Simulation summary

cinnabar-type mercury telluride | HSE06 | unit-cell parameter a 4.730 Å | c-axis length 10.34 Å | mass per unit volume 8.162 g/cm³ | mean nearest-neighbor separation 2.699 Å | minimum first-shell coordination distance d_min of Hg 2.699 Å | distance from mercury to the furthest atom in its first coordination sphere 2.699 Å; vs experimental value: HgTe (coloradoite, F-43m): density = 8.0855 g/cm³ (X-ray)
BaSr3Cd4Bi4S2 in Amm2 | r2SCAN | unit-cell parameter a 7.219 Å | lattice parameter b 7.222 Å | c-axis length 17.30 Å | mass per unit volume 6.443 g/cm³ | mean nearest-neighbor separation 2.886 Å | minimum first-shell coordination distance d_min of Sr 2.845 Å
AgCu2GaTe4 in I-42m, #121, (001) plane strained biaxially by -1% | r2SCAN | unit-cell parameter a 6.038 Å | c-axis length 12.02 Å | mass per unit volume 6.175 g/cm³ | mean nearest-neighbor separation 2.580 Å | minimum first-shell coordination distance d_min of Te 2.548 Å | distance from tellurium to the furthest atom in its first coordination sphere 2.723 Å
NbW8 in I4/mmm, #139, (001) plane strained biaxially by +1.5% | r2SCAN | unit-cell parameter a 9.701 Å | c-axis length 3.149 Å | mass per unit volume 17.52 g/cm³ | mean nearest-neighbor separation 2.755 Å | minimum first-shell coordination distance d_min of W 2.731 Å | distance from tungsten to the furthest atom in its first coordination sphere 2.799 Å
Os4FeGa5 in P4/mmm, #123 | PBEsol | unit-cell parameter a 3.000 Å | c-axis length 14.82 Å | mass per unit volume 14.51 g/cm³ | mean nearest-neighbor separation 2.578 Å | minimum first-shell coordination distance d_min of Fe 2.520 Å | distance from iron to the furthest atom in its first coordination sphere 2.520 Å
4H-tin disulfide, at 6 gigapascals | r²SCAN+D3(BJ) | unit-cell parameter a 3.588 Å | c-axis length 10.92 Å | mass per unit volume 4.987 g/cm³ | mean nearest-neighbor separation 2.534 Å | minimum first-shell coordination distance d_min of Sn 2.533 Å | distance from tin to the furthest atom in its first coordination sphere 2.537 Å; vs experimental value: SnS2 (berndtite-4H, P63mc) at ambient pressure: a = 3.65, c = 11.8 Å; SnS2 (hexagonal, P-3m1) at ambient pressure: density = 4.5 g/cm³
Sc2AsSb in R-3m, #166 | r2SCAN | unit-cell parameter a 3.998 Å | c-axis length 19.90 Å | mass per unit volume 5.185 g/cm³ | mean nearest-neighbor separation 2.804 Å
V3Cu in Cmmm, #65 | r2SCAN | unit-cell parameter a 3.092 Å | lattice parameter b 3.892 Å | c-axis length 8.486 Å | mass per unit volume 7.037 g/cm³ | mean nearest-neighbor separation 2.485 Å
V4InAlC2 in P-6m2, #187, at 6 gigapascals | r2SCAN | unit-cell parameter a 2.919 Å | c-axis length 13.19 Å | mass per unit volume 6.306 g/cm³ | mean nearest-neighbor separation 2.199 Å | minimum first-shell coordination distance d_min of C 2.001 Å | distance from carbon to the furthest atom in its first coordination sphere 2.014 Å
Ru2Ir3Co in Amm2, #38 | PBEsol | unit-cell parameter a 4.258 Å | lattice parameter b 2.694 Å | c-axis length 13.88 Å | mass per unit volume 17.47 g/cm³ | mean nearest-neighbor separation 2.604 Å | minimum first-shell coordination distance d_min of Ir 2.576 Å
C8H10N2O6 in P1, #1, at 1.5 gigapascals | HSE06+D3 | unit-cell parameter a 4.772 Å | lattice parameter b 5.162 Å | c-axis length 9.321 Å | mass per unit volume 1.743 g/cm³ | mean nearest-neighbor separation 1.101 Å | minimum first-shell coordination distance d_min of C 1.079 Å; vs experimental value: C8H10N2O6 (P1): a = 4.918, b = 5.49, c = 9.532 Å (293 K, X-ray diffraction, on the paper's own axes)
CsB3S5 in P1, #1, uniaxial [100] strain of +3% | HSE06 | unit-cell parameter a 5.653 Å | lattice parameter b 6.079 Å | c-axis length 7.040 Å | mass per unit volume 2.461 g/cm³ | mean nearest-neighbor separation 2.014 Å | minimum first-shell coordination distance d_min of Cs 3.569 Å
TiPd3 in Pmmn, +3% biaxial strain in the (001) plane | r2SCAN | unit-cell parameter a 4.567 Å | lattice parameter b 5.700 Å | c-axis length 4.717 Å | mass per unit volume 9.931 g/cm³ | mean nearest-neighbor separation 2.718 Å | minimum first-shell coordination distance d_min of Pd 2.707 Å
LaAlS3 in R-3c, +3% uniaxial strain along [1-100] | HSE06 | unit-cell parameter a 6.873 Å | c-axis length 15.40 Å | mass per unit volume 4.239 g/cm³ | mean nearest-neighbor separation 2.470 Å | minimum first-shell coordination distance d_min of S 2.358 Å | distance from sulfur to the furthest atom in its first coordination sphere 2.447 Å
BaMgAu2Zn in F222, I-4m2 order | r2SCAN | unit-cell parameter a 6.193 Å | lattice parameter b 6.212 Å | c-axis length 12.40 Å | mass per unit volume 8.647 g/cm³ | mean nearest-neighbor separation 2.854 Å
hexagonal Laves phase Mn2Co3Ge in P6_3/mmc, #194, (11-20) plane strained biaxially by -1.5% | r2SCAN | unit-cell parameter a 4.728 Å | c-axis length 7.676 Å | mass per unit volume 7.928 g/cm³ | mean nearest-neighbor separation 2.441 Å | minimum first-shell coordination distance d_min of Mn 2.736 Å | distance from manganese to the furthest atom in its first coordination sphere 2.958 Å; vs experimental value: unstrained Mn2Co3Ge (P63/mmc): a = 4.803, c = 7.739 Å (X-ray diffraction)
IrO2 in R-3m | r²SCAN+D3(BJ) | unit-cell parameter a 3.137 Å | c-axis length 12.49 Å | mass per unit volume 10.50 g/cm³ | mean nearest-neighbor separation 2.018 Å; vs experimental value: IrO2 (P42/mnm): density = 11.7 g/cm³
TaWCo6 in Pmm2, #25, (001) plane strained biaxially by +2% | PBEsol | unit-cell parameter a 4.136 Å | lattice parameter b 5.183 Å | c-axis length 4.368 Å | mass per unit volume 12.74 g/cm³ | mean nearest-neighbor separation 2.475 Å | minimum first-shell coordination distance d_min of W 2.513 Å
In5GaSb6 in P3m1, #156, at 4 gigapascals | r2SCAN | unit-cell parameter a 4.458 Å | c-axis length 22.12 Å | mass per unit volume 5.995 g/cm³ | mean nearest-neighbor separation 2.726 Å | minimum first-shell coordination distance d_min of Ga 2.620 Å | distance from gallium to the furthest atom in its first coordination sphere 2.682 Å
palladium disulfide (PdS2) in Pnnm, #58, (100) plane strained biaxially by +3.6% | r2SCAN | unit-cell parameter a 4.629 Å | lattice parameter b 5.969 Å | c-axis length 3.977 Å | mass per unit volume 5.155 g/cm³ | mean nearest-neighbor separation 2.187 Å | minimum first-shell coordination distance d_min of S 2.023 Å; vs experimental value: unstrained PdS2 (Pbca): density = 4.75 g/cm³
K2LaReN4 in I-4, #82 | r2SCAN | unit-cell parameter a 6.200 Å | c-axis length 8.384 Å | mass per unit volume 4.734 g/cm³ | mean nearest-neighbor separation 2.160 Å
Ti3Co2Ni in C2/c, #15, uniaxial [001] strain of -2.25% | r2SCAN | unit-cell parameter a 4.949 Å | lattice parameter b 13.67 Å | c-axis length 4.836 Å | mass per unit volume 6.748 g/cm³ | mean nearest-neighbor separation 2.437 Å | minimum first-shell coordination distance d_min of Ni 2.423 Å
Hg2Zn3S2Te3 in R3m, #160 | r2SCAN | unit-cell parameter a 4.262 Å | c-axis length 52.47 Å | mass per unit volume 6.304 g/cm³ | mean nearest-neighbor separation 2.532 Å | minimum first-shell coordination distance d_min of Zn 2.313 Å | distance from zinc to the furthest atom in its first coordination sphere 2.634 Å
Ta2TiNb12 in I4/m, #87, uniaxial [001] strain of -2.25% | r2SCAN | unit-cell parameter a 7.433 Å | c-axis length 9.685 Å | mass per unit volume 9.461 g/cm³ | mean nearest-neighbor separation 2.823 Å | minimum first-shell coordination distance d_min of Ta 2.862 Å | distance from tantalum to the furthest atom in its first coordination sphere 2.881 Å
Sc6AlN7 in I4/mmm, #139, at 6 gigapascals | r2SCAN | unit-cell parameter a 3.134 Å | c-axis length 30.78 Å | mass per unit volume 4.337 g/cm³ | mean nearest-neighbor separation 2.151 Å | minimum first-shell coordination distance d_min of Sc 2.087 Å | distance from scandium to the furthest atom in its first coordination sphere 2.285 Å
HfZr4N5 in I4/mmm, #139, (110) plane strained biaxially by +0.75% | r2SCAN | unit-cell parameter a 3.239 Å | c-axis length 23.05 Å | mass per unit volume 8.423 g/cm³ | mean nearest-neighbor separation 2.270 Å | minimum first-shell coordination distance d_min of Zr 2.279 Å | distance from zirconium to the furthest atom in its first coordination sphere 2.336 Å
C4H5N3O2 in P1, #1, uniaxial [010] strain of +1% | HSE06+D3 | unit-cell parameter a 4.046 Å | lattice parameter b 5.747 Å | c-axis length 6.009 Å | mass per unit volume 1.567 g/cm³ | mean nearest-neighbor separation 1.169 Å | minimum first-shell coordination distance d_min of C 1.079 Å; vs experimental value: C4H5N3O2 (P1): a = 3.898, b = 5.723, c = 6.267 Å (single crystal, 104.8 K, single-crystal X-ray diffraction, on the paper's own axes)
Sr3SnTe4 in Pmm2, #25, uniaxial [001] strain of -1% | HSE06 | unit-cell parameter a 4.686 Å | lattice parameter b 13.30 Å | c-axis length 4.677 Å | mass per unit volume 5.081 g/cm³ | mean nearest-neighbor separation 3.240 Å | minimum first-shell coordination distance d_min of Sn 3.079 Å
Co2Pt4AuCu in P4mm, #99 | PBEsol | unit-cell parameter a 2.717 Å | c-axis length 14.96 Å | mass per unit volume 17.42 g/cm³ | mean nearest-neighbor separation 2.614 Å | minimum first-shell coordination distance d_min of Au 2.717 Å | distance from gold to the furthest atom in its first coordination sphere 2.895 Å
Ba2ZnAsBi in P2_1/m, #11 | HSE06 | unit-cell parameter a 8.002 Å | lattice parameter b 4.706 Å | c-axis length 10.11 Å | mass per unit volume 5.681 g/cm³ | mean nearest-neighbor separation 2.781 Å | conventional unit cell angle β 106.7 degrees
NbCo5 in Cmmm, #65, magnetic moments reversed on every other (100) plane | PBEsol | unit-cell parameter a 3.531 Å | lattice parameter b 10.58 Å | c-axis length 3.535 Å | mass per unit volume 9.748 g/cm³ | mean nearest-neighbor separation 2.428 Å
Hg3Zn2Se5 in R3m, #160 | r2SCAN | unit-cell parameter a 4.211 Å | c-axis length 52.31 Å | mass per unit volume 6.990 g/cm³ | mean nearest-neighbor separation 2.554 Å